First-principles data

Calculations on Heusler SnPd2Ti with DFT (r2SCAN) (remark: without LO-TO splitting) yield a top optical phonon of 180 cm⁻¹.
With DFT (r2SCAN), we obtain for ordered Mg0.5Zn0.5S0.75Se0.25 (space group Pm) (+0.8% uniaxial strain along [010]) a static permittivity of 7.6.
Calculations on Zr3Se4Te2 (space group P-3m1) with rev-vdW-DF2 yield a volume of 26.8 Å³ per atom.
With PET-OMAD-S (machine-learned potential), we obtain for BaIn2Te4 (space group P4/nbm) an energy of formation of -0.75 eV per atom.
Calculations on AlRuGa (space group Cmcm) with MACE-MPA-0 (machine-learned potential) (remark: without LO-TO splitting) yield a top optical phonon of 335 cm⁻¹.
Calculations on Na3TeF (space group Pm-3m) (at 4 GPa) with GW (G0W0@LDA) yield a calculated smallest direct gap of 4.670 eV.
With hybrid DFT (HSE06), we obtain for AgSrBaGe (space group R3m) an energy of formation of -0.40 eV per atom.
Experimentally, RuB2 (Pmmn) has a volume of 8.97 Å³/atom (diffraction). Calculations on RuB2 (space group Pmmn) with MS-B86bl yield a volume of 9.0 Å³ per atom.
Calculations on GaPd7 (space group Fm-3m) with DFT (r2SCAN) yield a density of 11.45 g/cm³, a mean distance to the nearest neighbour of 2.754 Å, a lattice constant a of 7.790 Å and a mean distance from the Ga site to its 12 nearest neighbours of 2.754 Å.
Calculations on YHSSe (space group P2_1/m) with DFT (r2SCAN) yield a mean electron mass of 1.07 electron masses.
In the lab, unstrained ZnSe (F-43m) shows a volume of 22.76 Å³/atom (diffraction). Calculations on ZnSe (space group R3m) (-1% biaxial strain in the (0001) plane) with PET-OMat-S (machine-learned potential) yield a volume of 23.3 Å³ per atom.
With DFT (r2SCAN), we obtain for WAs2 (space group C2/m) (+2.4% biaxial strain in the (010) plane) (remark: without LO-TO splitting) a top optical phonon of 262 cm⁻¹.
With DFT (r2SCAN), we obtain for RhRb2CsF6 (space group R-3) an elastic constant C44 of 6.30 GPa, a highest zone-centre vibration of the computed cell of 520.8 cm⁻¹, an energy of mixing from Cs3RhF6 and Rb3RhF6 in the R-3 structure of 20.11 meV/atom, a Poisson's ratio (Hill average) of 0.408, a longitudinal speed of sound in a polycrystal of 3.022 km/s and a transverse speed of sound in a polycrystal of 1.192 km/s.
Calculations on GaTi3C (space group Pm-3m) with SG4 yield a Poisson's ratio (Hill average) of 0.233, a longitudinal speed of sound in a polycrystal of 7.595 km/s, a transverse speed of sound in a polycrystal of 4.481 km/s and an elastic Debye temperature of 613.4 K.
With hybrid DFT (HSE06), we obtain for Cd2AsI (space group I-42d) (at 1 GPa) a change in volume of -3.039 %.
With hybrid DFT (HSE06), we obtain for FeYSi2 (space group C2/m) a calculated band gap of 0.00 eV.
With r²SCAN+D3(BJ), we obtain for CaK2GeO4 (space group I-4) a static permittivity of 11.8.
Calculations on B3N2P (space group I-4m2) (at 5 GPa) with PET-OMat-S (machine-learned potential) yield a volume of 7.5 Å³ per atom.
With r²SCAN+rVV10, we obtain for In4S5Te (space group C2/m) an energy of formation of -0.60 eV per atom.
Calculations on MnCr2Ti (space group F-43m) with DFT (LDA) yield a density of states within about 0.2 eV of the Fermi level of 0.627 states/eV per atom and a mean Fermi velocity of 4.356 10⁵ m/s.
With HSEsol, we obtain for W2N (space group Pmmn) a density of states within about 0.2 eV of the Fermi level of 0.250 states/eV per atom.
With DFT (LDA), we obtain for Al2InPAs2 (space group I-4m2) an energy of formation of -0.41 eV per atom.
With PET-MAD-S 1.6 (machine-learned potential), we obtain for ordered Zr0.5Ti0.5CoCuIn (space group P-4m2) a volume of 15.0 Å³ per atom.
Calculations on Pb2MgSSe2 (space group Imm2) with vdW-DF yield a volume of 27.7 Å³ per atom.
With WC, we obtain for Ca2SrF6 (space group P-31m) a calculated band gap of 6.81 eV.
Calculations on Li2H4O2BrI (space group Pmm2) (+1% uniaxial strain along [001], other dimensions held) with evGW@r²SCAN yield a calculated band gap of 7.16 eV.
Calculations on infinite-layer CuCaO2 (+2% biaxial strain in the (100) plane) with DFT (r2SCAN) yield a volume of 12.0 Å³ per atom.
With PET-OMat-S (machine-learned potential), we obtain for Al3RhMg3Si2 (space group P-62m) (remark: without LO-TO splitting) a top optical phonon of 329 cm⁻¹.
Calculations on RhAuS2 (space group R-3m) with SevenNet-l3i5 (machine-learned potential) yield an energy of formation of -0.37 eV per atom.
Measurements on In2S3 (β, I41/amd) find a smallest direct gap of 2.0 eV (300 K, optical). With WC, we obtain for In2S3 (space group C2/m) a calculated smallest direct gap of 0.971 eV.
Experiment gives MoCaO4 (powellite, tetragonal, I41/a) a refractive index of 1.974 (at 589 nm). With GAM, we obtain for MoCaO4 (space group P2/c) a mean electronic relative permittivity of 4.041 and a long-wavelength refractive index (mean over directions) of 2.010.
Calculations on Li2ReBr6 (space group R-3) with rVV10 (remark: not the ground state) yield an energy of formation of -1.13 eV per atom.